gallium niobate (GaNbO4) [P2/c] by vdW-DF2 => V/N 11.5 Å³/atom; vs experimental value: GaNbO4 (C2): volume 12.59 Å³/atom (diffraction)
Sr3GaO [Pm-3m] by LDA => near-Fermi-level density of states (DOS, window half-width ≈ 0.2 eV) 1.028 states/eV per atom, Voigt–Reuss–Hill shear modulus 28.61 GPa, E_VRH 71.85 GPa, elastic modulus C11 78.82 GPa, elastic modulus C12 34.14 GPa, elastic modulus C44 33.75 GPa